SnSiC2 in P-4m2 by PBE -> mean atomic volume 13 Å3/atom
SrPdGa3 in Cmcm, +1% uniaxial strain along [100] by PBEsol -> mean atomic volume 20 Å3/atom
SrTiO3 in P4mm by LAK (remark: doubtful) -> mean atomic volume 12 Å3/atom [experiment: SrTiO3 (Pm-3m): volume 11.85 Å³/atom (diffraction)]
Mg2AsCl in P3m1 by r2SCAN+D3(BJ) -> arithmetic mean of the Voigt and Reuss shear moduli 12.67 GPa, VRH Young's modulus 35.05 GPa, elastic stiffness coefficient c11 88.28 GPa, elastic stiffness coefficient c12 39.96 GPa, elastic stiffness coefficient c13 24.03 GPa
ZnGeN2 in R-3m by PET-OMAD-S (machine-learned potential) -> arithmetic mean of the Voigt and Reuss shear moduli 103.4 GPa, VRH Young's modulus 266.8 GPa, elastic stiffness coefficient c11 455.0 GPa, elastic stiffness coefficient c12 124.6 GPa, elastic stiffness coefficient c13 80.59 GPa, elastic stiffness coefficient c33 433.7 GPa
W5B2Si in I4/mcm by SevenNet-l3i5 (machine-learned potential) -> bulk modulus K 333 GPa
SnSi2 in P3m1 by PBEsol -> density of states N(E) averaged over approximately E_F ± 0.4 eV 0.142 states/eV per atom
MnZnS2 in Cm, under biaxial strain of -0.5% in the (001) plane by PET-OMat-S (machine-learned potential) -> maximum zone-centre vibrational frequency of the computational cell 306.7 1/cm, ΔE vs. the undeformed cell 0.384 meV/atom, mean in-plane stress σ_∥ (positive = tensile) -0.585 GPa
Au4Si3 in R-3m by PBE+D3(BJ) -> enthalpy of formation 0.1 eV/atom
BaCaSn2O6 in P4/mmm by LDA -> enthalpy of formation -2.6 eV/atom
CsCl-type HfOs by rev-vdW-DF2 (remark: without LO-TO splitting) -> ω_max(Γ) 154 1/cm
TaMoO4 in Cmmm by PBEsol -> crystal density 8.342 g cm⁻³, mean NN distance 1.997 Å, cell parameter a 6.946 Å, unit-cell edge length b 6.976 Å, c 2.801 Å, average of the 6 shortest interatomic distances from the Mo site 2.026 Å
Bi2Te3, sheet by PBE -> calculated min. direct gap 1.229 eV
matlockite-type BaFCl by PBE -> average electron effective mass 0.57 mₑ
Co5Cu3 in Fmm2 by PBEsol -> cell parameter a 4.928 Å, unit-cell edge length b 8.137 Å, c 8.579 Å, crystal density 9.372 g cm⁻³, mean NN distance 2.453 Å, d_min(Cu–first shell) 2.452 Å
Mg2Cd3SeTe4 in Cm, uniaxial strain ε = +1.5% along [010] by PET-OMat-S (machine-learned potential) -> ΔE vs. the undeformed cell 0.875 meV/atom, σ (uniaxial, tension positive) 0.564 GPa
1T-TiSe2 in P-3m1 by PBE+D3(BJ) -> density of states N(E) averaged over approximately E_F ± 0.2 eV 0.316 states/eV per atom, mean Fermi speed 4.184 10⁵ m/s
PbNbO3 in Pm-3m by PET-OMat-S (machine-learned potential) -> mean atomic volume 14 Å3/atom
HfTiO4 in P21/c, +2.25% shear deformation between [001] and [010] by PBE -> mean NN distance 1.986 Å, d_min(Ti–first shell) 1.947 Å, longest Ti bond length in the first coordination shell 2.059 Å
Ti4In2CN in P-3m1, uniaxial strain ε = +1.5% along [11-20] by PBEsol -> density of states N(E) averaged over approximately E_F ± 0.2 eV 0.392 states/eV per atom, ΔE vs. the undeformed cell 2.383 meV/atom, σ (uniaxial, tension positive) 3.684 GPa
RhNi in R-3m by PBEsol -> density of states N(E) averaged over approximately E_F ± 0.2 eV 1.667 states/eV per atom, mean Fermi speed 3.239 10⁵ m/s, spin polarisation in the vicinity of the Fermi level -24.05 %, largest atomic spin magnetic moment 0.769 μB
Ca2TiMnO6 in Fm-3m, keeping the Sr2TiMnO6 lattice by PBEsol+U -> net magnetization 0.3 μB/atom
In6P4SbAs in C2 by PET-MAD-S 1.6+D3(BJ) (machine-learned potential) -> mean atomic volume 27 Å3/atom
GaP by r²SCAN -> average electron effective mass 0.31 mₑ [experiment: electron mass 0.25 m_e (n-type, cyclotron mass, B along [100], pulsed-field cyclotron resonance)]
ZnHgI4 in P-4m2, under biaxial strain of +2.4% in the (001) plane by PBE+D3(BJ) -> mean atomic volume 38 Å3/atom
NaFeN in P63mc, under biaxial strain of +0.5% in the (10-10) plane by PBE (remark: without LO-TO splitting) -> ω_max(Γ) 666 1/cm
TaNbO5 in Immm, under an applied pressure of 4.5 GPa by AM05 -> mean atomic volume 14 Å3/atom
MgZnO2 in P3m1 by PBE -> average electron effective mass 0.25 mₑ
L12 FePd3 by r²SCAN -> density of states N(E) averaged over approximately E_F ± 0.2 eV 0.625 states/eV per atom, mean Fermi speed 3.837 10⁵ m/s, spin polarisation in the vicinity of the Fermi level -48.94 %, largest atomic spin magnetic moment 3.520 μB [experiment: ordered moment 2.73 μB (Cu3Au type, for Fe, 300 K, neutron diffraction and magnetization)]
AlPN2 in P3m1 by r2SCAN+rVV10 -> density of states N(E) averaged over approximately E_F ± 0.4 eV 0.232 states/eV per atom
VPO5 in C2/m, +3% shear deformation between [010] and [100] by PET-OMAD-S (machine-learned potential) -> ΔE vs. the undeformed cell 0.203 meV/atom, shear stress σ_s 0.193 GPa
CoNi2Si6 in P-3m1, uniaxial strain ε = -1.2% along [0001] by PBEsol -> cell parameter a 3.793 Å, c 9.129 Å, crystal density 5.034 g cm⁻³, mean NN distance 2.283 Å, d_min(Co–first shell) 2.247 Å, longest Co bond length in the first coordination shell 2.301 Å